Simulation summary

InB3N4 (space group P-43m, no. 215) by PET-OMat-S (machine-learned potential) → volume per atom 8.2 Å^3/atom
zinc-blende GaAs (space group F-43m), +1.5% biaxial strain in the (111) plane by PBE → volume per atom 24.3 Å^3/atom [observed: unstrained GaAs (F-43m): volume 22.59 Å³/atom (diffraction)]
CsRbH2 (space group P4/mmm, no. 123) by r²SCAN → volume per atom 29.8 Å^3/atom
wurtzite SiGe, biaxial ε∥ = +1.2%, (0001) plane by PBE → volume per atom 22.6 Å^3/atom